Calculated properties

intermetallic BaZrNi10 (space group P6/mmm), +1% (0001) biaxial strain by GGA-PBE → out-of-plane strain ε⊥ for the (0001) orientation -0.648 %
intermetallic Ag3Cu2NiSn2 (space group Pm), +1.5% (001) biaxial strain by GGA-PBE → average DOS within approximately ±0.2 eV of the Fermi level 0.355 states/eV per atom
zirconium titanium silicide (ZrTi3Si4) (space group Pm), +2% (100) biaxial strain by GGA-PBEsol → unit-cell edge length a 8.225 Å, length of lattice vector b 3.736 Å, unit-cell edge length c 8.481 Å, ρ 4.589 g/cm3, mean distance to the closest neighbouring atom 2.521 Å, minimum first-shell distance around Si 2.415 Å
Zn6Se5Te (space group P3m1) by Stillinger-Weber (force field) → compression modulus 73 GPa
In2B3As5 (space group Imm2) by GGA-PBEsol → volume 18.4 Å³/atom
CuAu-ordered Ga2SbAs (space group P-4m2), -0.8% biaxial strain in the (100) plane by PET-OMat-S (machine-learned potential) → strain energy 1.239 meV atom⁻¹, mean in-plane stress (negative in compression) -0.925 GPa
TeSe (space group P6_3mc) by GGA-PBEsol → ρ 4.036 g/cm3, mean distance to the closest neighbouring atom 2.727 Å, unit-cell edge length a 4.571 Å, unit-cell edge length c 9.391 Å, min. NN distance for Te 2.727 Å
intermetallic CoIrAl2 (space group Pmma) by GGA-PBEsol → average DOS within approximately ±0.2 eV of the Fermi level 0.426 states/eV per atom
monoclinic selenium (space group P2_1/c), -0.5% (001) biaxial strain by MACE-MPA-0+D3(BJ) (machine-learned potential) → strain energy 0.086 meV atom⁻¹, mean in-plane stress (negative in compression) -0.092 GPa
cubic BiRb3 by HSE06+D3(BJ) → calculated Eg^dir 0.662 eV
scandium tantalate (space group P-4m2), lattice fixed to that of YTaO4 by GGA-PBE (remark: doubtful) → directionally averaged hole effective mass (harmonic mean) 1.781 m₀
WSSe (space group P-3m1) by r²SCAN+rVV10 → volume 19.3 Å³/atom
zirconium hafnium oxide (Zr3HfO8) (space group P4/mmm), external pressure of 1.5 GPa by r²SCAN+SOC → calculated band gap 3.88 eV
demicheleite-(Br) (bismuth sulfide bromide) (space group Pnma), +1.2% [010] uniaxial strain by r²SCAN+D3(BJ) → unit-cell edge length a 8.228 Å, length of lattice vector b 4.108 Å, unit-cell edge length c 9.780 Å, ρ 6.449 g/cm3, mean distance to the closest neighbouring atom 2.745 Å, minimum first-shell distance around S 2.602 Å; vs measured: BiSBr (Pnma): a = 8.02, b = 4.01, c = 9.7 Å (diffraction, on the paper's own axes); unstrained BiSBr (Pnma): density = 6.83 g/cm³ (298 K, X-ray)
BaCaTi2O6 (space group P4/mmm), -2.4% biaxial strain in the (110) plane, other dimensions held by GGA-PBE → strain energy 19.88 meV atom⁻¹, mean in-plane stress (negative in compression) -11.12 GPa
hafnium titanium oxide (Hf3TiO8) (space group P-4m2) by r2SCAN meta-GGA → calculated Eg^dir 2.761 eV
Cd2Pb6S3Se5 (space group Pm) by r2SCAN meta-GGA → unit-cell edge length a 7.316 Å, length of lattice vector b 4.225 Å, unit-cell edge length c 14.04 Å, ρ 7.613 g/cm3, mean distance to the closest neighbouring atom 2.936 Å, lattice parameter β (conventional cell) 100.1 deg
rock salt cerium monosulfide by DFT-LDA (remark: doubtful) → average DOS within approximately ±0.2 eV of the Fermi level 2.178 states/eV per atom
GeSSe, two-dimensional (2D) nanosheet, lattice fixed to that of SnSSe by r2SCAN meta-GGA (remark: doubtful) → conduction band minimum below the vacuum level 6.27 eV
InNaO (space group P4/mmm) by GGA-PBE → ΔEf -0.91 eV/atom
hafnium zirconium titanium nitride (HfZrTi2N4) (space group Pmmm) by DFT-LDA → volume 10.4 Å³/atom
SbVC2 (space group P63mc) by r2SCAN meta-GGA → volume 13.9 Å³/atom
intermetallic W6Mo (space group R-3), under biaxial strain of +4.5% in the (0001) plane, other dimensions fixed by GGA-PBE (remark: doubtful) → average DOS within approximately ±0.2 eV of the Fermi level 0.470 states/eV per atom
TiSSe, two-dimensional (2D) nanosheet, lattice fixed to that of ZrSSe by HSE06 hybrid DFT → calculated Eg^dir 0.989 eV